First-principles data

Q: What does DD-RSH-CAM give for monoclinic hafnium oxide?
A: The calculated smallest direct gap is 6.793 eV.
Experiment gives it a smallest direct gap of 5.61 eV (monoclinic, powder, 300 K, diffuse reflectance).

Q: What does HSE06 give for Mg2SnCdS4 (C2/m)?
A: The calculated smallest direct gap is 2.649 eV.

Q: What does rev-vdW-DF2 give for SnGeO2 (Pc) (+1% biaxial strain in the (010) plane, other dimensions held)?
A: The calculated smallest direct gap is 2.077 eV.

Q: What does v2-sregTM give for Sr2Y2O5 (P4/mmm)?
A: The calculated smallest direct gap is 2.546 eV.

Task: estimate the HSE06+D3 result for InGaAl4Se6 (Cm) (shear strain of +3.38% between the [010] and [001] directions).
Answer: calculated smallest direct gap 2.514 eV, energy relative to the unstrained cell 0.793 meV/atom and shear stress 0.289 GPa

Task: estimate the DD-r2SCANH result for LiAs3O8 (C2/m) (-1.5% biaxial strain in the (001) plane).
Answer: calculated smallest direct gap 4.694 eV

Q: What does LDA give for Mg2SnSiN4 (I-4) (-4.5% isotropic strain within the (001) plane)?
A: The calculated smallest direct gap is 2.564 eV.

Task: estimate the HSE06+D3 result for CIN (R3m).
Answer: calculated smallest direct gap 5.850 eV, shear modulus (Hill average) 4.66 GPa, Young's modulus (Hill average) 11.73 GPa, elastic constant C11 7.42 GPa, elastic constant C12 2.43 GPa and elastic constant C13 0.59 GPa